Calculated properties

When TlYTe2 [R3m] is calculated with HISS, the calculated VBM–CBM gap is 1.3 eV.

When unstrained VO2 (monoclinic M1, P21/c) is measured, the band gap is 0.6 eV. We ran hybrid DFT (HSE06) on paramontroseite VO2 (strained +1.8% in shear between [001] and [100]) (remark: doubtful) and found that its calculated VBM–CBM gap is 1.2 eV.

We ran DFT (r2SCAN) on tetragonal In3BN2P2 [P-4m2, tetragonal] and found that its calculated VBM–CBM gap is 0.0 eV.

We ran DFT-LDA on trigonal indium gallium aluminum arsenide (InGa2Al3As6) [P3m1, trigonal] and found that its calculated VBM–CBM gap is 0.3 eV.

We ran DFT (PBEsol) on tetragonal intermetallic WCu [P4/mmm, tetragonal] (cell parameters taken from WIr) and found that its calculated VBM–CBM gap is 0.0 eV.

When orthorhombic intermetallic PtPd3 [Pmm2, orthorhombic] is calculated with BEEF-vdW, the calculated VBM–CBM gap is 0.0 eV.

We ran DFT (PBEsol) on monoclinic intermetallic Sc3Co6Cd2In [C2/m, monoclinic] and found that its calculated VBM–CBM gap is 0.0 eV.

When Sn2Ge2STe3 [R3m] is calculated with hybrid DFT (HSE06), the calculated VBM–CBM gap is 0.6 eV.

When rhombohedral COSe [R3m, rhombohedral] (cell parameters taken from COS) is calculated with optPBE-vdW, the calculated VBM–CBM gap is 3.6 eV.

We ran HISS+SOC on tetragonal silver mercury gallium sulfide (AgHg2GaS4) [I-42m, tetragonal] (+2% (001) biaxial strain) and found that its calculated VBM–CBM gap is 1.7 eV.

We ran HSE12 on trigonal MnW2S4Se2 [P3m1, trigonal] (remark: not the ground state) and found that its calculated VBM–CBM gap is 0.0 eV.

When triclinic AlGaMgSeSTe2 [P1, triclinic] (+1% (010) biaxial strain) is calculated with hybrid DFT (HSE06), the calculated VBM–CBM gap is 2.6 eV.

We ran TPSS on monoclinic sodium sulfide (Na2S5) [C2/m, monoclinic] and found that its calculated VBM–CBM gap is 1.2 eV.

We ran hybrid DFT (HSE06) on tetragonal Al4CN2O [I-42m, tetragonal] (external pressure of 9 GPa) and found that its calculated VBM–CBM gap is 3.1 eV.

We ran DFT (PBEsol) on orthorhombic NbW2CN2 [Imm2, orthorhombic] (cell parameters taken from Ta2NbCN2) and found that its calculated VBM–CBM gap is 0.0 eV.

When orthorhombic Ru4SrBaGe2AsP [Amm2, orthorhombic] is calculated with hybrid DFT (HSE06), the calculated VBM–CBM gap is 0.0 eV.

When trigonal magnesium zinc sulfide (MgZn2S3) [P3m1, trigonal] (-0.5% (0001) biaxial strain) is calculated with DD-r2SCANH, the calculated VBM–CBM gap is 4.2 eV.

When trigonal ordered Ba0.5Ca0.5Si2 [P-3m1, trigonal] is calculated with hybrid DFT (HSE06), the calculated VBM–CBM gap is 0.0 eV.

We ran HISS+SOC on monoclinic SnSiC [Cm, monoclinic] and found that its calculated VBM–CBM gap is 0.0 eV.

When Pt2Cd2SSe3 [R3m] is calculated with DFT (PBEsol), the calculated VBM–CBM gap is 0.0 eV.

We ran DFT-LDA on tetragonal intermetallic Fe2Co [I4/mmm, tetragonal] and found that its calculated VBM–CBM gap is 0.0 eV.

We ran DFT (r2SCAN) on orthorhombic lanthanum lutetium silver oxide (LaLuAg2O2) [Imma, orthorhombic] and found that its calculated VBM–CBM gap is 0.0 eV.

We ran hybrid DFT (HSE06) on tetragonal intermetallic ScFeGa5 [P4/mmm, tetragonal] and found that its calculated VBM–CBM gap is 0.0 eV.

As measured, Sb (amorphous) has a band gap of 0.1 eV. When Sb [C2/m] is calculated with HSE06+D3(BJ), the calculated VBM–CBM gap is 0.0 eV.